Computed values

When hexagonal La2O3 (-1.6% biaxial strain parallel to (0001)) is calculated with DFT-r2SCAN, the calculated E_gap is 4.32 eV. Measurements on unstrained La2O3 (P-3m1) find a band gap of 6.0 eV (approximate).
When HfZrSnO6 (space group P3m1, trigonal) is calculated with MACE-MPA-0 (machine-learned potential), the modulus of rigidity (Hill average) is 94.28 GPa, the Young's modulus E in the Hill approximation is 250.3 GPa, the single-crystal elastic constant C11 is 374.6 GPa, the single-crystal elastic constant C12 is 156.2 GPa, the single-crystal elastic constant C13 is 208.4 GPa and the single-crystal elastic constant C33 is 289.0 GPa.
We ran DFT-PBE on Ta2NbSi6 (space group C222, orthorhombic) (+0.8% biaxial strain parallel to (001)) and found that its volume is 14.9 Å^3/atom.
We ran DFT-PBEsol on O3-NaCrO2 (same cell size and shape as NaMoO2) and found that its largest atomic spin magnetic moment is 2.364 μB.
We ran WC on Si2SSe3 (space group C2, monoclinic) and found that its harmonic average of the effective mass of holes over crystal directions is 0.897 m_0.
We ran DFT-r2SCAN on TiTa2NbO8 (space group Immm) (+3% uniaxial strain along [100]) and found that its distance from Nb to its farthest first-shell neighbor is 2.061 angstrom and its mean lateral strain ε_lat is -1.072 %.
We ran PBE+D3(BJ) on α-Li2O (-2% biaxial strain parallel to (111)) and found that its volume is 7.5 Å^3/atom. In the lab, unstrained Li2O (Fm-3m) shows a volume of 8.22 Å³/atom (diffraction).
We ran DFT-r2SCAN on Zr2TiGeO8 (space group Cm, monoclinic) (under an applied pressure of 20 GPa) and found that its volume is 11.9 Å^3/atom.
When BaCaMn2O6 (space group P-6m2, hexagonal) is calculated with DFT-PBE (remark: not the ground state), the largest atomic spin magnetic moment is 2.720 μB.
When Sn5C4Ge (space group R3m, rhombohedral) is calculated with SevenNet-0 (machine-learned potential), the volume is 18.4 Å^3/atom.
We ran DFT-PBE on rocksalt RbF and found that its ε(0) is 7.2. Experiment gives it a static permittivity of 6.48 (NaCl type).
When NaGaSeTe (space group P63mc, hexagonal) (same cell size and shape as InGaSeTe) is calculated with PBE+D3(BJ), the calculated E_gap is 0.00 eV.
When LiCrS2 (space group C2/m, monoclinic) (-1.6% biaxial strain parallel to (001)) is calculated with DFT-PBEsol, the lattice parameter along the a axis is 5.727 angstrom, the unit-cell edge length b is 3.387 angstrom, the cell length c is 6.018 angstrom, the theoretical density is 3.501 g/cc, the nearest-neighbor distance averaged over all atoms is 2.403 angstrom and the shortest S–X distance (X in the first shell) is 2.363 angstrom. As measured, unstrained LiCrS2 (ordered NiAs type, P-3m1) has a density of 3.26 g/cm³ (X-ray density, X-ray diffraction).
We ran MACE-MPA-0 (machine-learned potential) on Lu2GaAlO6 (space group R3, rhombohedral) and found that its minimum optical phonon frequency ω_min at the Γ point (imaginary modes negative) is 130.2 cm-1.
When L12-ordered Fe3Pt is calculated with WC, the magnetization M is 1.99 μB per atom. When it is measured, the saturation moment per atom is 2.2 μB (Cu3Au (L1_2) type, ordered, extrapolated to 0 K, magnetization).
When ZrTaTi2Si4 (space group Pmmm, orthorhombic) is calculated with DFT-PBEsol, the volume is 15.3 Å^3/atom.
When RuCoPt2Si8 (space group P2/m) (at 2.5 GPa) is calculated with WC, the density of states within about 0.4 eV of the Fermi energy is 0.284 states/eV per atom.
We ran DFT-PBEsol on NbSi3C2Ge2 (space group Amm2, orthorhombic) (under an applied pressure of 2.5 GPa) and found that its lattice parameter along the a axis is 3.649 angstrom, its unit-cell edge length b is 6.077 angstrom, its cell length c is 11.03 angstrom, its theoretical density is 4.704 g/cc, its nearest-neighbor distance averaged over all atoms is 2.023 angstrom and its shortest Ge–X distance (X in the first shell) is 2.376 angstrom.
When Mg5STe4 (space group R3m) is calculated with DFT-HSE06, the calculated lowest direct band-gap energy E_dir is 2.708 eV.
When TiO2-II (space group Pbcn, orthorhombic) (uniaxial strain ∥ [010]: -1%) is calculated with vdW-DF-cx (remark: doubtful), the electron effective mass m* is 1.97 m_0. Experimentally, unstrained TiO2 (anatase, I41/amd) has an electron mass of 1 m_e (approximate).
When Hg2SSe (space group P3m1, trigonal) is calculated with PET-MAD-S 1.6 (machine-learned potential), the single-crystal elastic constant C44 is 11.81 GPa, the ν_VRH is 0.371, the aggregate compressional wave velocity VP is 2.998 km s⁻¹, the polycrystalline transverse sound velocity is 1.357 km s⁻¹ and the θD from the mean sound velocity is 150.1 K.
We ran DFT-PBEsol on KRbSn2I6 (space group P4/mmm) and found that its volume is 46.4 Å^3/atom.
We ran rigid-ion Morse (force field) on Ba3Ti2SnO9 (space group Cmmm, orthorhombic) (-0.75% biaxial strain parallel to (010)) and found that its volume is 13.1 Å^3/atom.
We ran DFT-PBEsol on Fe2Co3Ga (space group P4/mmm) (+3% biaxial strain in the (100) plane, other dimensions held) and found that its calculated E_gap is 0.00 eV.
When ScInN2 (space group P3m1) is calculated with HSEsol, the calculated E_gap is 2.30 eV.
We ran DFT-r2SCAN on Ga6N3P2As (space group P3m1, trigonal) and found that its lattice parameter along the a axis is 3.543 angstrom, its cell length c is 17.61 angstrom, its theoretical density is 5.179 g/cc and its nearest-neighbor distance averaged over all atoms is 2.088 angstrom.
When CdHgSeTe (space group P3m1, trigonal) (-3% biaxial strain parallel to (0001)) is calculated with DFT-PBE, the volume is 32.3 Å^3/atom.
We ran DFT-r2SCAN on Co6HfZr2Si6 (space group C2/m, monoclinic) (+0.8% biaxial strain parallel to (001)) and found that its distance from Zr to its farthest first-shell neighbor is 3.059 angstrom and its out-of-plane strain normal to (001) is -0.496 %.
When TaWCN (space group Pmm2, orthorhombic) is calculated with DFT-PBEsol, the lattice parameter along the a axis is 2.848 angstrom, the unit-cell edge length b is 2.921 angstrom, the cell length c is 5.052 angstrom, the theoretical density is 15.44 g/cc, the nearest-neighbor distance averaged over all atoms is 2.202 angstrom and the shortest Ta–X distance (X in the first shell) is 2.209 angstrom.
When IrNiGeSi (space group P4mm, tetragonal) is calculated with SevenNet-0 (machine-learned potential) (remark: without LO-TO splitting), the highest-frequency Γ mode without LO–TO splitting is 264 cm-1.
We ran DFT-PBE on GeSiO4 (space group C2221, orthorhombic) and found that its calculated E_gap is 4.41 eV.
We ran DFT-r2SCAN on TlCu2Br3 (space group Cmcm, orthorhombic) (same cell size and shape as CsCu2Br3) (remark: doubtful) and found that its harmonic average of the effective mass of holes over crystal directions is 2.567 m_0.